DFT results

Compound & Symmetry & System & experiment & Theory & Remark & Highest-frequency Γ mode without LO–TO splitting [cm-1] \\
\hline
zinc-blende InP & F-43m & +2.4% uniaxial strain along [001] & unstrained InP (zinc blende, F-43m): highest zone-centre phonon 302 cm⁻¹ (confocal micro-Raman) & Vashishta (force field) & without LO-TO splitting & 314 \\
niobium nitride & Fm$\bar{3}$m, cubic & - & - & DFT (PBE) & without LO-TO splitting & 372 \\
β-indium monoselenide & P6$_3$/mmc, hexagonal & +1.5% (0001) biaxial strain, out-of-plane dimension fixed & unstrained InSe (P63/mmc): highest zone-centre phonon 227 cm⁻¹ (micro-Raman at room temperature) & PBE+D3(BJ) & without LO-TO splitting & 217 \\
KScZr$_2$O$_6$ & Pmm2, orthorhombic & - & - & MACE-MPA-0 (machine-learned potential) & without LO-TO splitting & 748 \\
Sn$_4$ZnSe$_5$ & I4/mmm, tetragonal & - & - & PET-OMAD-S (machine-learned potential) & without LO-TO splitting & 183 \\
zinc-blende copper(I) chloride & F$\bar{4}$3m, cubic & uniaxial strain ε = -2% along [001] & unstrained CuCl (F-43m): highest zone-centre phonon 173 cm⁻¹ (single crystal, 80 K, Raman) & RPBE & without LO-TO splitting & 108 \\
Si2GeSn & P-4m2 & - & - & DFT-LDA & without LO-TO splitting & 381 \\
LaB2 & P6/mmm & - & - & r2SCAN meta-GGA & without LO-TO splitting & 603 \\
B$_2$AsSb & P$\bar{4}$m2, tetragonal & - & - & DFT (PBE) & without LO-TO splitting & 657 \\
Na2Al2SiGe & P4mm & - & - & PET-OMat-S (machine-learned potential) & without LO-TO splitting & 351 \\
Ni$_4$TiGeO$_8$ & F$\bar{4}$3m, cubic & - & - & MACE-MPA-0 (machine-learned potential) & not the ground state; without LO-TO splitting & 730 \\
chalcopyrite magnesium silicon nitride & I$\bar{4}$2d, tetragonal & uniaxial strain ε = +3% along [110] & unstrained MgSiN2 (wurtzite-derived orthorhombic, Pna21): highest zone-centre phonon 1026 cm⁻¹ (powder, Raman) & DFT (PBE) & without LO-TO splitting & 849 \\
γ-MoC & P-6m2 & - & - & DFT-LDA & without LO-TO splitting & 624 \\
rock-salt ZrN & Fm-3m & +1.5% biaxial strain in the (001) plane & - & AM05 & without LO-TO splitting & 512 \\
FeMn & Pm-3m & - & - & CHGNet 0.3.0 (machine-learned potential) & without LO-TO splitting & 98 \\
Li$_2$TaSbN$_4$ & C2/m, monoclinic & - & - & MACE-MPA-0 (machine-learned potential) & without LO-TO splitting & 604 \\
InGaSb2 & P3m1 & - & - & PET-OMat-S (machine-learned potential) & without LO-TO splitting & 190 \\
ordered CdS$_{0.5}$Se$_{0.5}$ & P3m1, trigonal & +0.75% equibiaxial strain in (0001) & - & PBE+D4 & without LO-TO splitting & 259 \\
Na2Au2TeSe & P4mm & at 1.5 GPa & - & DFT-LDA & without LO-TO splitting & 195 \\
In$_2$AlP$_2$As & Cm, monoclinic & uniaxial strain ε = -2% along [010] & - & DFT (PBEsol) & without LO-TO splitting & 417 \\
rutile SnO2 & P42/mnm & - & highest zone-centre phonon 776 cm⁻¹ (rutile, single crystal, B2g, Raman) & MACE-MPA-0 (machine-learned potential) & without LO-TO splitting & 706 \\
ordered AlSb$_{0.25}$As$_{0.75}$ & P$\bar{4}$3m, cubic & +1.5% (001) biaxial strain, out-of-plane dimension fixed & - & DFT (PBEsol) & without LO-TO splitting & 372 \\
Cd$_2$Hg$_2$S$_3$Se & R3m, rhombohedral & - & - & MACE-MPA-0 (machine-learned potential) & without LO-TO splitting & 264 \\
InBAs2 & P-4m2 & +3% biaxial strain in the (001) plane & - & DFT-LDA & without LO-TO splitting & 564 \\
Sr2ZrRuO6 & P4/mmm & - & - & SevenNet-l3i5 (machine-learned potential) & without LO-TO splitting & 820 \\
AlBN$_2$ & Pmc2$_1$, orthorhombic & uniaxial strain ε = +1% along [100] & - & DFT (PBEsol) & without LO-TO splitting & 1008 \\
Ca$_2$F$_3$Cl & R3m, rhombohedral & - & - & DFT (PBEsol) & without LO-TO splitting & 374 \\
SnPbSe$_2$ & R$\bar{3}$m, rhombohedral & - & - & PET-MAD-S 1.6 (machine-learned potential) & without LO-TO splitting & 136 \\
Cd$_2$ZnCl$_6$ & - & 2D sheet, in-plane ε$_{xx}$ = ε$_{yy}$ = +3.6% & - & SevenNet-0 (machine-learned potential) & without LO-TO splitting & 201 \\
Al$_3$AsSb$_2$ & Imm2, orthorhombic & - & - & DFT (PBEsol) & without LO-TO splitting & 342 \\
Bi2ScAlO6 & P4/mmm & - & - & MACE-MPA-0 (machine-learned potential) & without LO-TO splitting & 731 \\
gallium phosphide & - & in the InP lattice & unstrained GaP (zinc blende, F-43m): highest zone-centre phonon 367 cm⁻¹ (Raman spectroscopy) & GFN1-xTB (tight binding) & without LO-TO splitting & 224 \\